DFT results

Compound	Space group	Case	measured	Method	Remark	Highest zone-center phonon [cm⁻¹]
TaWS3Se	P3m1	-	-	rVV10	without LO-TO splitting	394
ordered Mg0.2Zn0.8S	R3m	in the MgCd4S5 lattice	-	PET-OMAD-S (machine-learned potential)	without LO-TO splitting	316
Cs2SrF4	I4/mmm	pressure: 1 GPa	-	PET-MAD-S 1.6 (machine-learned potential)	without LO-TO splitting	391
Zn4GeSe5	I4	-	-	PBEsol	without LO-TO splitting	198
LaNb2Al4	I4/mmm	-	-	HSE06	without LO-TO splitting	343
Cd4ZnSe2Te3	R3m	-	-	PET-OMat-S (machine-learned potential)	without LO-TO splitting	182
NbPt2Al3	P4/mmm	-	-	PBEsol	without LO-TO splitting	345
PdNiIn2	Fm-3m	-	-	PBEsol	without LO-TO splitting	160
2-MnP4	-	(010) biaxial strain, ε = -1%	-	r²SCAN	without LO-TO splitting	555
chalcopyrite AgInTe2	-	uniaxial ε_[110] = +2.25%, ε⊥ = 0	unstrained AgInTe2 (I-42d): highest zone-centre phonon 168 cm⁻¹ (far-infrared reflectivity)	HSE06	without LO-TO splitting	161
Nb4Mn	I4/m	(001) biaxial strain, ε = +2%	-	PET-MAD-S 1.6 (machine-learned potential)	without LO-TO splitting	236
HfCuGa	Immm	-	-	PET-OMAD-S (machine-learned potential)	without LO-TO splitting	259
CaAl2Se4	I-4	-	-	HSE06	without LO-TO splitting	395
In2Ga4PSb5	P3m1	in the In2Ga4PAs5 lattice	-	SevenNet-l3i5+D3(BJ) (machine-learned potential)	without LO-TO splitting	423
VMo2	I4/mmm	-	-	r²SCAN	without LO-TO splitting	305
GaAl3As3Sb	Cm	(100) biaxial strain, ε = -0.5%	-	PBEsol	without LO-TO splitting	357
PbZn3S2Te2	R3m	-	-	PET-OMat-S (machine-learned potential)	without LO-TO splitting	282
CsAgAsCl6	C2	uniaxial [001] strain of +1%	-	PBEsol	without LO-TO splitting	285
Sc5In3N8	Immm	-	-	r²SCAN	without LO-TO splitting	614
Y3Au2In	P4/mmm	(100) biaxial strain, ε = -2%	-	PBEsol	without LO-TO splitting	172
Sc5Al2N7	R-3m	-	-	PBEsol	without LO-TO splitting	714
MnFeNi10	C2/m	-	-	MACE-MPA-0 (machine-learned potential)	without LO-TO splitting	278
BiGaF6	R-3	-	-	PBEsol	without LO-TO splitting	573
CaCu4Cd	F-43m	-	-	HSE06	without LO-TO splitting	226